Crystal, Symmetry, System, Functional, Remark, Result, expt.
Ag2CdSiTe4, I-42m, -, HSE06, -, calculated min. direct gap 1.10 eV; calculated Eg^SOC 0.87 eV; D_calc 5.68 g/cm^3; signed distance to the hull of all other phases (positive above) -4 meV per atom, -
Mg8Hg3GeS12 (11-1) surface, P1, -, r2SCAN, -, γ_surf 0.47 J m⁻², -
Ca2Ga2O5 (110) surface, Ima2, -, r2SCAN+rVV10, -, γ_surf 1.58 J m⁻², -
beta-Al2Te3, -, -, "an optimally tuned hybrid (PBE-based, with a spin-orbit correction)", -, calculated optimally tuned hybrid-functional separation between the lowest direct gap and the fundamental gap 0.12 eV, -
Al2SbP, P-4m2, -, r2SCAN, -, formation energy from the elements -0.43 eV/atom, -
BaAu2Sb2, P21/m, -, r2SCAN+rVV10, -, volume per atom 26.3 Å³/atom, -
Sc3AlC3, Pmma, -, r2SCAN+rVV10, -, E_surf for the lowest-energy termination of the most easily formed face 1.37 J m⁻²; WF of the most easily formed facet in its most stable termination 3.28 eV, -
PtSe, P42/mmc, -, "r2SCAN, harmonic", -, "r2SCAN-calculated lowest optical vibrational frequency at Γ (minus sign for imaginary modes) 93 cm^-1; r2SCAN wavenumber of the highest optical mode at Γ excluding the non-analytical term 286 cm^-1; ω_min at cell-doubling q-points (r2SCAN, negative if imaginary) 22 cm^-1; softest unstable phonon frequency calculated with the r2SCAN functional (negative, or 0 if there is none) 0 cm^-1; maximum phonon frequency (r2SCAN) 286 cm^-1; average phonon frequency (r2SCAN) 170 cm^-1", -
MgPd2Au, I4/mmm, -, r2SCAN, -, volume per atom 15.8 Å³/atom, -
Ba3AlSb3, Cmce, (001) surface, r2SCAN, -, VBM depth below vacuum 3.30 eV, -
LiSrAl3N4, P-1, -, DD-RSH-CAM with spin-orbit coupling, -, calculated minimum direct energy gap less the fundamental gap with the dielectric-dependent range-separated hybrid DD-RSH-CAM 0.29 eV, -
Li5Ni2Fe5O12, Cm, -, r2SCAN+U, -, formation energy from the elements -1.82 eV/atom, -
ScTi2N2, Immm, -, r2SCAN, -, formation energy from the elements -1.70 eV/atom, -
Al4SiC4, P63mc, -, HSE06, -, calculated E_gap 1.05 eV, "band gap = 2.5 eV (hexagonal wurtzite-type Al4SiC4, phase modulated spectroscopic ellipsometry)"
perovskite SrVO3 (100) surface, -, -, r2SCAN, "on the VO2 side of (100), N next to V, H to O", "r²SCAN barrier height ΔE‡ for dissociating adsorbed NH3 0.75 eV; NH3 dissociation TS energy (r2SCAN) -0.343 eV; adsorption energy ΔE_ads of NH3 dissociated into neighboring fragments, calculated with r2SCAN -0.44 eV", -
AuCu3-type YIn3, Pm-3m, -, LDA, -, net magnetization 0.00 μB per atom, -
RuTeSe, P213, -, HSEsol, -, calculated E_gap 1.12 eV, -
Y3InC, Pm-3m, -, r2SCAN+rVV10, -, G 72 GPa; elastic modulus 168 GPa, -
clinopyroxene ZnSiO3, -, species: O2, r2SCAN, -, energy cost of O2 loss 6.78 eV per molecule; weight fraction released as O2 in the first step 11.3 %, -
PrMoO4Br, C2/m, -, HSE06, 4f moments left out, net magnetization 0.00 μB per atom, -
CaSnGeO5, C2/c, -, r2SCAN, -, average surface energy of the equilibrium crystal shape 1.23 J m⁻²; fraction of the Wulff shape covered by the predominant {hkl} family 35 %; flatness of the equilibrium crystal shape 1.49; crystal elongation from the Wulff construction 1.09; sphericity of the Wulff shape 0.893; 5 nm particle formation energy -2.169 eV/atom, -
Ti2CuN, Cmcm, neutral N vacancy, r2SCAN, -, vacancy-induced change in total magnetic moment 0.00 Bohr magnetons, -
UPt2Si, Pnma, -, r2SCAN, -, net magnetization 0.00 μB per atom, -
ZrPdAs (102) surface, Pmmn, -, r2SCAN, -, r2SCAN energy change on adsorption of N2 without dissociation -1.02 eV, -